Calculated properties

[PBE+D3(BJ)] Cd6S5Se (space group P-4m2): wavenumber of the lowest-lying optical phonon at the Brillouin zone centre (negative if imaginary) = 29.62 cm-1
[r2SCAN] Ni3Pd3GeSi2 (space group P-6, hexagonal): average DOS within approximately ±0.2 eV of the Fermi level = 0.235 states/eV per atom
[GW (G0W0@PBEsol)] ZnMgSe2 (space group R3m, rhombohedral): computed direct gap Eg,dir = 2.975 eV
[SevenNet-l3i5+D3(BJ) (machine-learned potential)] Zn3PbSe2Te2 (space group Cm, monoclinic), +2.4% biaxial strain in the (010) plane, other dimensions held: energy difference ΔE with respect to the unstrained lattice = 7.781 meV/atom, mean in-plane normal stress in the tension-positive convention = 1.764 GPa
[PET-MAD-S 1.6 (machine-learned potential)] Ge5Si9 (space group Cm, monoclinic): Debye temperature from elastic wave velocities = 455.1 K
[PBE] WAlN2 (space group P63/mmc): ΔHf = -0.50 eV/atom
[LDA] ReBiO4 (space group Cmcm), -2% uniaxial strain along [001]: mean atomic volume = 12.9 Å³/atom [lab value: unstrained ReBiO4 (Cmcm): volume = 13.20 Å³/atom (diffraction)]
[PET-OMat-S+D3(BJ) (machine-learned potential)] PtHfS4 (space group P3m1, trigonal): ΔHf = -1.08 eV/atom